At the optB86b-vdW level, Pd3Pb (#221) shows a formation energy of -0.3 eV/atom. Measurements on Pd3Pb (Pm-3m) find a formation enthalpy of -118 kJ/mol, or -0.307 eV per atom (give or take 0.032, by direct synthesis calorimetry).

At the B3LYP level, Sr2(VO)3(SeO3)5 (Pnma) shows a formation energy of -1.8 eV/atom.

At the r²SCAN level, L12 YPt3 (Pm-3m) shows a formation energy of -1.1 eV/atom. In experiments on it, the formation enthalpy is -348 kJ/mol (give or take 0.021, by direct synthesis calorimetry).

At the r²SCAN+D4 level, RbAuI3 (C2/m) shows a formation energy of -0.8 eV/atom.

According to vdW-DF-cx, Ba2V4Te3O18 (#15) has a formation energy of -2.2 eV/atom.

According to r²SCAN, FeSi2 (#64) has a formation energy of -0.3 eV/atom. Measurements on it find a formation enthalpy of -18.6 kcal/mol (298 K).

According to revPBE, CsCl-type CsAu (Pm-3m) has a formation energy of -0.4 eV/atom.

According to SCAN, β-Ti3Au has a formation energy of -0.6 eV/atom.